Mo3S8Zr (space group #44) was studied in DFT-LDA (remark: doubtful: it includes the strain energy of another functional's geometry), where its formation energy from the elements equals -1.29 eV per atom.

Sr2LaTaO6 (space group R-3) was studied in DFT (PBEsol), where its formation energy from the elements equals -3.19 eV per atom.

Within GAM, Ba2RuMgN (space group P4/mmm) is found to have a formation energy from the elements of 0.10 eV per atom.

Within r2SCAN meta-GGA, F6RaRb (space group #143) is found to have a formation energy from the elements of -2.20 eV per atom.

Within PET-OMat-S (machine-learned potential), Ge2PbS3 (space group #11) (remark: doubtful: it relaxed to a cell whose proportions differ from the given one's by over 8%) is found to have a formation energy from the elements of -0.26 eV per atom.

zircon-type LuO4P (space group #141) was studied in N12, where its formation energy from the elements equals -3.06 eV per atom. Measurements on it find a formation enthalpy of -1956 kJ/mol, or -3.378 eV/atom (powder, 298.15 K, oxide-melt solution calorimetry).

CoIn2Sn (space group #216) was studied in SevenNet-0 (machine-learned potential), where its formation energy from the elements equals 0.39 eV per atom.

Within HSE06 hybrid DFT, NbWMoTe6 (space group Cm) (remark: doubtful: it includes the strain energy of another functional's geometry) is found to have a formation energy from the elements of -0.32 eV per atom.

Within PET-MAD-S 1.6 (machine-learned potential), Ga2In3PSb4 (space group #44) is found to have a formation energy from the elements of -0.22 eV per atom.

AlCo5Si4 (space group #123) was studied in PET-OMat-S (machine-learned potential), where its formation energy from the elements equals -0.48 eV per atom.

Within OFR2, BiPt8Sc2 (space group #123) is found to have a formation energy from the elements of -0.81 eV per atom.

Within DFT (PBEsol), Ag3Au2Y3 (space group #189) is found to have a formation energy from the elements of -0.56 eV per atom.

Cu2HfMnS4 (space group #42) was studied in HSE06 hybrid DFT, where its formation energy from the elements equals -1.02 eV per atom.

Na3PS4 (space group #31) was studied in DFT (PBEsol), where its formation energy from the elements equals -0.84 eV per atom.

Within r2SCAN meta-GGA, CuFeNi6 (space group #123) is found to have a formation energy from the elements of -0.04 eV per atom.

AgMgSc2 (space group #63) was studied in WC (remark: doubtful: it includes the strain energy of another functional's geometry), where its formation energy from the elements equals -0.16 eV per atom.

Within HSE06 hybrid DFT, MgSSeSr (space group #160) is found to have a formation energy from the elements of -1.81 eV per atom.

Within DFT (PBEsol), MgZnHg2SeTe3 (space group Amm2) is found to have a formation energy from the elements of -0.42 eV per atom.

Fe5MnPt2 (space group #139) was studied in LAK (remark: doubtful: it includes the strain energy of another functional's geometry), where its formation energy from the elements equals -0.15 eV per atom.

Co2Ga2Se5 (space group P-3m1) was studied in DFT-LDA (remark: doubtful), where its formation energy from the elements equals -0.34 eV per atom.

MgTaPt2 (space group Fm-3m) was studied in RPA@r²SCAN (remark: doubtful: it includes the strain energy of another functional's geometry), where its formation energy from the elements equals -0.61 eV per atom.

Within BEEF-vdW, Ge4Se3Sn2Te3 (space group #12) is found to have a formation energy from the elements of -0.20 eV per atom.

MoTe6V2 (space group #187) was studied in rev-vdW-DF2, where its formation energy from the elements equals -0.27 eV per atom.

Within DFT-LDA, Ag3In4 (space group #12) (remark: doubtful: it includes the strain energy of another functional's geometry) is found to have a formation energy from the elements of 0.02 eV per atom.

TaRh6Au2 (space group Immm) was studied in SOGGA, where its formation energy from the elements equals -0.17 eV per atom.

Within r2SCAN meta-GGA, AsTeU (space group #139) is found to have a formation energy from the elements of -0.95 eV per atom.

Ge3Sn4 (space group #161) was studied in SCAN (remark: doubtful: it includes the strain energy of another functional's geometry), where its formation energy from the elements equals 0.22 eV per atom.

CoIn2S4 (space group #82) was studied in MACE-MPA-0 (machine-learned potential), where its formation energy from the elements equals -0.41 eV per atom.

Within DFT (PBEsol), AgAl3P2Se2 (space group P-4m2) is found to have a formation energy from the elements of -0.56 eV per atom.

Within DFT (PBEsol), Cu2SnBi (space group P3m1) is found to have a formation energy from the elements of 0.02 eV per atom.

Cu3Pt5 (space group #65) was studied in r²SCAN+rVV10, where its formation energy from the elements equals -0.13 eV per atom.

Within DFT (PBEsol), ordered Sr0.5Ca0.5Se2 (space group #12) is found to have a formation energy from the elements of -1.26 eV per atom.